compound  symmetry  case  method  calculated band gap [eV]  lab value
GaAlO3  #160  -  LDA  3.06  GaAlO3 (alloy, R-3c): band gap = 6.45 eV (film, XPS energy-loss onset)
FeC4O4  #72  -  CAM-B3LYP  6.12  -
PbMgSe2  #12  -  GGA-PBEsol  0.58  -
W3Se2Te4  #156  -  r2SCAN+rVV10  0.43  -
K2PdBr6  #148  -  r2SCAN+D3(BJ)  0.75  -
YAlCl6  C2  +2% biaxial strain in the (001) plane  HSE06+D3  5.85  -
PtTe2  P-3m1  +2% biaxial strain in the (0001) plane  r²SCAN  0.00  PtTe2 (layered 1T, P-3m1): band gap = 0.5 eV (monolayer, scanning tunneling spectroscopy)
3R-Lu2CCl2  -  -  HSE06+D3(BJ)  1.72  -
Co4SiGe  #26  -  r²SCAN  0.00  -
Ga5NSb4  #44  -  r²SCAN  0.00  -
SiSe  #186  -  HSE  0.45  -
SrCu3Ge4O12  Im-3  -  B3PW91  3.77  -
RbCr5S8  #12  +1.5% biaxial strain in the (001) plane  HSE12s  1.71  -
TiW4  #87  -  r²SCAN  0.00  -
C10H12N2  P21/c  at 1.5 GPa  evGW@r2SCAN  6.72  -
YNi2Pb  #194  -  HSE  0.00  -
MnCo5Tl6  #65  -1% biaxial strain in the (001) plane  GGA-PBEsol  0.00  -
In4NSb3  #160  at 6 GPa  HSE  0.00  -
SnGeSe2  #123  -  rVV10  0.00  -
TiTa2NbS8  #10  +3.6% shear strain between [100] and [001]  HSE06+D3(BJ)  0.00  -
Ba2Pt4Sn3Bi  P-4m2  -  MS1  0.00  -
ZnIn3AsSe4  #1  P1 order with 44% unlike pairs  mTASK  2.10  -
Ce2CoNiN  #123  -  GGA-PBEsol  0.00  -
Hf4ZrTiS2Se10  #1  +3% biaxial strain in the (001) plane, other dimensions held  rev-vdW-DF2  0.28  -